DFT results

Measurements on Rh2FeSn (I4/mmm) find a = 4.15, c = 6.91 Å. Within revPBE+D3, tetragonal Heusler Rh2FeSn is found to have a lattice constant a of 4.085 Å and a lattice constant c of 6.997 Å.
Within r2SCAN meta-GGA, beta-potassium hexafluoroaluminate is found to have a lattice constant a of 13.248 Å and a lattice constant c of 8.560 Å.
Experiment gives DyVO4 (I41/amd) a = 7.143, c = 6.313 Å (zircon). zircon-type dysprosium vanadate was studied in RPBE, where its lattice constant a equals 7.274 Å and its lattice constant c equals 6.356 Å.
Experimentally, RuO2 (P42/mnm) has a = 4.497, c = 3.105 Å (diffraction). Within HSE06 hybrid DFT, rutile ruthenium(IV) oxide is found to have a lattice constant a of 4.499 Å and a lattice constant c of 3.095 Å.
Experiment gives NiTe2 (P-3m1) a = 3.83, c = 5.25 Å (melonite). Within vdW-DF2, 1T-nickel ditelluride [P-3m1] is found to have a lattice constant a of 4.019 Å and a lattice constant c of 5.783 Å.
KSb5S8 [Pc] was studied in DFT (PBE), where its lattice constant a equals 8.761 Å, its lattice constant b equals 19.709 Å, its lattice constant c equals 12.634 Å and its cell angle β equals 133.93 degrees.
In experiments on Y2C (R-3m), a = 3.616, c = 17.965 Å. Within vdW-DF-cx, diyttrium carbide electride is found to have a lattice constant a of 3.577 Å and a lattice constant c of 18.299 Å.
In the lab, Ti2GaN (P63/mmc) shows a = 3 Å (hexagonal). Within HSE06+D3, Ti2GaN [P63/mmc] is found to have a lattice constant a of 2.935 Å and a lattice constant c of 13.089 Å.
Within MS2, Nb2C [Pnma] is found to have a lattice constant a of 10.930 Å, a lattice constant b of 3.082 Å and a lattice constant c of 4.965 Å.
Measurements on Nb3Br8 (R-3m) find a = 7.08, c = 38.975 Å (β). Within SCAN, beta-triniobium octabromide is found to have a lattice constant a of 7.123 Å and a lattice constant c of 40.286 Å.
In the lab, PbCu2O2 (C2/c) shows a = 8.223, b = 8.289, c = 6.015 Å (diffraction, on the paper's own axes). Within BLYP, PbCu2O2 [C2/c] is found to have a lattice constant a of 8.476 Å, a lattice constant b of 8.819 Å, a lattice constant c of 6.105 Å and a cell angle β of 131.18 degrees.
Measurements on Co2TiGa (Fm-3m) find a = 5.85 Å (Heusler). Within PBE0, Co2TiGa [Fm-3m] is found to have a lattice constant a of 5.880 Å.
As measured, CuFe2S3 (Pnma) has a = 6.234, b = 11.12, c = 6.468 Å (diffraction, on the paper's own axes). cubanite (CuFe2S3) [Pnma] was studied in r2SCAN meta-GGA, where its lattice constant a equals 6.222 Å, its lattice constant b equals 11.020 Å and its lattice constant c equals 6.422 Å.
Experiment gives ZrCl2 (R3m) a = 3.382, c = 19.378 Å (3-layer polytype, single crystal, single-crystal X-ray diffraction). Within vdW-DF-cx, 3R-zirconium dichloride is found to have a lattice constant a of 3.365 Å and a lattice constant c of 19.518 Å.
In experiments on LiInS2 (Pna21), a = 6.887, b = 8.05, c = 6.474 Å (diffraction, on the paper's own axes). Within vdW-DF3-opt2, lithium thioindate (LiInS2) [Pna21] is found to have a lattice constant a of 6.912 Å, a lattice constant b of 8.036 Å and a lattice constant c of 6.518 Å.
In experiments on NiSO4·H2O (C2/c), a = 6.829, b = 7.605, c = 7.463 Å (monoclinic kieserite type (alpha), single crystal, 293 K, C2/c setting, single-crystal XRD, on the paper's own axes). Within r²SCANh, dwornikite (NiSO4·H2O) is found to have a lattice constant a of 6.749 Å, a lattice constant b of 7.663 Å, a lattice constant c of 7.384 Å and a cell angle β of 116.79 degrees.
Experimentally, Pd (Fm-3m) has a = 3.891 Å. Within HSE06+D3, Pd [Fm-3m] is found to have a lattice constant a of 3.846 Å.
Measurements on NaVSi2O6 (C2/c) find a = 9.634, b = 8.741, c = 5.296 Å (on the paper's own axes). NaVSi2O6 [C2/c] was studied in r²SCAN+rVV10, where its lattice constant a equals 9.623 Å, its lattice constant b equals 8.670 Å, its lattice constant c equals 5.274 Å and its cell angle β equals 106.39 degrees.
Experiment gives Mg2Pb (Fm-3m) a = 6.84 Å (fluorite type). Within OFR2, antifluorite magnesium plumbide is found to have a lattice constant a of 6.775 Å.
Measurements on CrCl2 (Pnnm) find a = 6.621, b = 5.957, c = 3.48 Å (diffraction, on the paper's own axes). Within vdW-DF2, chromium(II) chloride (CrCl2) [Pnnm] is found to have a lattice constant a of 6.078 Å, a lattice constant b of 6.940 Å and a lattice constant c of 3.520 Å.
As measured, ZnGa2S4 (I-4) has a = 5.274, c = 10.44 Å (defect chalcopyrite, 298 K, structure uncertain). Within r²SCAN0, defect chalcopyrite zinc thiogallate is found to have a lattice constant a of 5.311 Å and a lattice constant c of 10.356 Å.
As measured, SnS (Pnma) has a = 11.2, b = 3.987, c = 4.334 Å (diffraction, on the paper's own axes). Within B3LYP, alpha-SnS [Pnma] is found to have a lattice constant a of 12.592 Å, a lattice constant b of 3.986 Å and a lattice constant c of 4.891 Å.
In the lab, LiBr (Fm-3m) shows a = 5.501 Å (300 K). rock-salt LiBr [Fm-3m] was studied in RPBE, where its lattice constant a equals 5.625 Å.
In the lab, TiPtSn (F-43m) shows a = 6.16 Å (diffraction). Within B3LYP, half-Heusler TiPtSn is found to have a lattice constant a of 6.244 Å.